DFT results

1. SnSF2 (space group P1): r2SCAN+rVV10 average volume per atom 21 Å³ per atom
2. In2Ga3N5 (space group Pna21): r²SCAN average volume per atom 13 Å³ per atom
3. CsV2As2 (space group I4/mmm): r²SCAN ρ 4.97 g/cc, cohesion energy 3.73 eV atom⁻¹, N(E_F) 0.306 per eV per atom
4. calcium carbonate (space group C2221): r²SCAN electronic contribution to the dielectric constant from r2SCAN 3.08; vs measured: CaCO3 (R-3c): electronic permittivity 2.63 (in the basal plane, infrared reflectance)
5. Cu2Sn3SiN4 (space group P-1): r2SCAN+rVV10 average volume per atom 18 Å³ per atom
6. MnPdGe (space group P-62m): r²SCAN calculated bandgap energy 0.0 eV
7. Ni5AlP (space group P4/mmm): r²SCAN bulk modulus B_0 206 GPa
8. Cu3Be2O5 (space group P42/mmc): r2SCAN+U magnetic moment 0.0 μB/atom